Simulation summary

[HSEsol] AuMnO3 (space group P2_1/m, #11) (remark: not the ground state): calculated widest gap near the Fermi level = 1.941 eV, calculated gap between filled and empty levels = 1.941 eV, largest spin moment on one atom = 3.458 μB
[DD-r²SCANH] BeGePAs (space group I2_12_12_1, #24), neutral Be-on-As antisite, 64 atoms per supercell (remark: doubtful): calculated widest gap near the Fermi level = 0.561 eV, calculated gap between filled and empty levels = 0.561 eV
[HISS] SnGeSe2, neutral Ge vacancy (site 1 of 2) in a sheet, 32 atoms per supercell (remark: doubtful: the k-mesh, or the interpolation on it, may be too coarse): calculated widest gap near the Fermi level = 0.870 eV
[GW (G0W0 from PBEsol)] ZnCd2S3 (space group P6_3mc, #186): calculated widest gap near the Fermi level = 2.107 eV, calculated gap between filled and empty levels = 2.107 eV
[DFT-LDA] CaZnPH (space group P63mc), neutral Zn vacancy, 32-atom cell: calculated widest gap near the Fermi level = 0.744 eV, calculated gap between filled and empty levels = 0.000 eV
[HSE06 hybrid DFT] Al2InScN4 (space group Pmm2, #25), Pb replacing Al (site 1 of 2), 1 out of 8: calculated widest gap near the Fermi level = 0.724 eV, calculated gap between filled and empty levels = 0.000 eV
[HSE06 hybrid DFT] Al2ZnTe4 (space group P-42m, #111), Ga replacing Al, 1 out of 8: calculated widest gap near the Fermi level = 2.022 eV, calculated gap between filled and empty levels = 2.022 eV
[HSE06 hybrid DFT] Tl2MnGeCl6 (space group R-3) (remark: not the ground state): calculated widest gap near the Fermi level = 3.065 eV, calculated gap between filled and empty levels = 3.065 eV, largest spin moment on one atom = 4.584 μB
[r²SCANh] Tl2HSI (space group P4mm): calculated widest gap near the Fermi level = 2.168 eV, calculated gap between filled and empty levels = 2.168 eV
[HSE06 hybrid DFT] Al4In2P5Sb (space group P3m1, #156), neutral Al vacancy (site 4 of 4), 36 atoms per supercell (remark: doubtful: the moment doesn't fit the electron count, so bands are partly filled on this k-mesh): calculated widest gap near the Fermi level = 0.870 eV, calculated gap between filled and empty levels = 0.000 eV, net spin moment of the cell = 2 μB, largest spin moment on one atom = 0.324 μB
[HSE06 hybrid DFT] Mg3CdO4 (space group Pmn21), Ga substituting for Cd, 1 in 4: calculated widest gap near the Fermi level = 3.377 eV, calculated gap between filled and empty levels = 0.000 eV
[r²SCAN+rVV10] Cd6MgSeTe6 (space group R3m, #160): calculated widest gap near the Fermi level = 1.189 eV, calculated gap between filled and empty levels = 1.189 eV
[HSE06 hybrid DFT] HgCd3Te4 (space group Amm2, #38), Ga replacing Hg, 1 out of 4: calculated widest gap near the Fermi level = 0.729 eV, calculated gap between filled and empty levels = 0.000 eV [measured: Cd0.75Hg0.25Te (alloy, F-43m): optical gap 1.03 eV (film, electrodeposited, annealed at 300 C, optical absorption)]
[HSE06 hybrid DFT] SrFrF3 (space group Pm-3m, #221), neutral F vacancy, 35 atoms per supercell: calculated widest gap near the Fermi level = 6.272 eV, calculated gap between filled and empty levels = 1.010 eV, net spin moment of the cell = 1 μB, largest spin moment on one atom = 0.026 μB
[HSE06 hybrid DFT] Ba2CdPoO6 (space group Fm-3m), I substituting for Po, 1 in 4: calculated widest gap near the Fermi level = 0.820 eV, calculated gap between filled and empty levels = 0.000 eV
[HSE06 hybrid DFT] Cs3H2F (space group P-3m1, #164): calculated widest gap near the Fermi level = 3.803 eV, calculated gap between filled and empty levels = 3.803 eV
[HLE17] Cd4HgTe5 (space group Cm): calculated widest gap near the Fermi level = 0.962 eV, calculated gap between filled and empty levels = 0.962 eV [measured: Cd4HgTe5 (alloy, F-43m): band gap 1.05 eV (300 K, optical transmission)]
[RS-DDH] Mg2AsPO7 (space group Cm, #8): calculated widest gap near the Fermi level = 8.038 eV, calculated gap between filled and empty levels = 8.038 eV
[evGW0@r²SCAN] ZrS (space group I4_1md, #109), Hf replacing Zr, 1 out of 18: calculated widest gap near the Fermi level = 0.226 eV, calculated gap between filled and empty levels = 0.226 eV [measured: undoped ZrS (NaCl type, Fm-3m): band gap 0 eV (a metal, no gap)]
[evGW@r²SCAN] TiZrMgO5 (space group Cmc2_1, #36), Sb replacing Ti, 1 out of 6: calculated widest gap near the Fermi level = 3.272 eV, calculated gap between filled and empty levels = 2.104 eV
[GW (G0W0 from PBEsol)] Rb2CaZn2Se4 (space group C2/m), neutral Zn interstitial, 36-atom cell: calculated widest gap near the Fermi level = 2.215 eV, calculated gap between filled and empty levels = 2.215 eV
[HSE06 hybrid DFT] ZnMg5O6 (space group R3, #146), Al replacing Mg (site 3 of 3), 1 out of 20: calculated widest gap near the Fermi level = 4.312 eV, calculated gap between filled and empty levels = 0.000 eV
[r2SCAN meta-GGA] GaNaBr4 (space group Pnma, #62), S replacing Br (site 1 of 3), 1 out of 16: calculated widest gap near the Fermi level = 2.459 eV, calculated gap between filled and empty levels = 1.078 eV
[HSE06 hybrid DFT] CdMg3Te4 (space group P-4m2, #115): calculated widest gap near the Fermi level = 2.716 eV, calculated gap between filled and empty levels = 2.716 eV [measured: CdMg3Te4 (alloy, F-43m): band gap 2.8 eV (film)]
[CAM-B3LYP] Pb6SSe4Te (space group P1) (remark: doubtful): calculated widest gap near the Fermi level = 3.259 eV, calculated gap between filled and empty levels = 3.259 eV
[DFT (PBEsol)] YS2 (space group C2/m, #12), Zr replacing Y, 1 out of 8 (remark: doubtful: the moment doesn't fit the electron count, so bands are partly filled on this k-mesh): calculated widest gap near the Fermi level = 1.391 eV, calculated gap between filled and empty levels = 0.000 eV
[DD-r²SCANH] MnAt2 (space group C2/m, #12), neutral interstitial Cu atom, 36 atoms per supercell: calculated widest gap near the Fermi level = 1.944 eV, net spin moment of the cell = 1 μB, largest spin moment on one atom = 4.572 μB
[optPBE-vdW] Ga6AlAs7 (space group C2), neutral F interstitial, 56-atom cell: calculated widest gap near the Fermi level = 0.630 eV, calculated gap between filled and empty levels = 0.000 eV
[HSE06 hybrid DFT] Cd3S2Se (space group Immm, #71), neutral interstitial O atom, 30 atoms per supercell: calculated widest gap near the Fermi level = 1.342 eV, calculated gap between filled and empty levels = 1.342 eV
[DSH] Sr5SSe4 (space group I4/mmm): calculated widest gap near the Fermi level = 3.840 eV, calculated gap between filled and empty levels = 3.840 eV
[HSE06 hybrid DFT] AlGaIn2P4 (space group I-42m, #121), Zn replacing Al, 1 out of 4: calculated widest gap near the Fermi level = 2.073 eV, calculated gap between filled and empty levels = 0.000 eV [measured: undoped Al0.25Ga0.25In0.5P (alloy, F-43m): band gap 2.25 eV (disordered alloy, at direct-indirect crossover composition)]
[MS-B86bl] Hg2Sb2O7 (space group Fd-3m, #227), neutral O vacancy (4-fold site), 44 atoms per supercell: calculated widest gap near the Fermi level = 1.019 eV, calculated gap between filled and empty levels = 1.019 eV